DFT results

compound & symmetry & system & functional & result & experiment \\
\hline
SC16 GaAs & Pa-3 & +0.75% biaxial strain in the (111) plane & CHGNet 0.3.0+D3(BJ) (machine-learned potential) & energy relative to the unstrained cell 0.478 meV/atom; mean in-plane stress, positive in tension 0.467 GPa & - \\
PtSnSe & Pca21 & - & GGA-PBEsol & lowest optical phonon at the zone centre (negative if imaginary) 78.70 cm⁻¹; mean lattice thermal conductivity at 300 K 11.97 W/(m K); mean lattice thermal conductivity at 300 K with a single isotope of each element 12.20 W/(m K) & - \\
thiogallate-type CdAl$_2$Se$_4$ & - & constrained to the MgAl$_2$Se$_4$ lattice & Hartree-Fock & lowest optical phonon at the zone centre (negative if imaginary) 73.47 cm⁻¹ & - \\
Cr1 Ir1 Te1 & Cmcm & +1.2% shear, axes [010] and [001] & rVV10 & lowest optical phonon at the zone centre (negative if imaginary) 71.04 cm⁻¹ & - \\
LuCoIrGe2 & I-4m2 & -0.75% biaxial strain in the (001) plane & HSE & density of states within about 0.2 eV of the Fermi level 0.223 states/eV per atom; energy relative to the unstrained cell 1.652 meV/atom; mean in-plane stress, positive in tension -2.159 GPa & - \\
TiPt4Al & Cmmm & +2% biaxial strain in the (001) plane & HSE & lowest optical phonon at the zone centre (negative if imaginary) 54.93 cm⁻¹ & - \\
C6 Hf1 Ti5 & P-3m1 & - & GGA-PBEsol & elastic constant C33 488.4 GPa; elastic constant C44 198.5 GPa; Poisson's ratio (Hill average) 0.213; longitudinal speed of sound in a polycrystal 8.800 km/s; transverse speed of sound in a polycrystal 5.316 km/s; elastic Debye temperature 804.4 K & - \\
K2InGaH4 & Amm2 & - & rSCAN & energy of mixing from KGaH2 and KInH2 in the Cmcm structure 5.030 meV/atom & - \\
HfMoS3Te & P3m1 & at 4 GPa & DFT-LDA & density of states within about 0.2 eV of the Fermi level 0.647 states/eV per atom & - \\
Bi1 Lu2 N1 & P4/nmm & - & MACE-MPA-0 (machine-learned potential) & elastic constant C11 84.22 GPa; elastic constant C12 119.2 GPa; elastic constant C13 5.88 GPa; elastic constant C33 121.1 GPa; elastic constant C44 9.34 GPa & - \\
ordered Mg$_{0.5}$Zn$_{0.5}$O & P6$_3$mc & at 3 gigapascals & HSE & computed smallest direct gap 3.494 eV & Mg0.5Zn0.5O (alloy, P63mc): band gap 4.5 eV (film) \\
Cd1 Pb3 S4 & Pm-3m & - & HSE & formation energy -0.53 eV per atom & - \\
Al2AsSb & P-4m2 & +1.2% biaxial strain in the (001) plane & PET-OMAD-S (machine-learned potential) & volume 26.2 Å³ per atom & - \\
Au1 In3 Zr4 & P4/mmm & - & r²SCAN & volume 21.3 Å³ per atom & - \\
Ba1 C2 Fe2 & I4/mmm & -1.5% (001) biaxial strain & MACE-MPA-0 (machine-learned potential) & volume 14.0 Å³ per atom & - \\
NiAg2 & I4/mmm & - & GGA-PBEsol & volume 14.5 Å³ per atom & - \\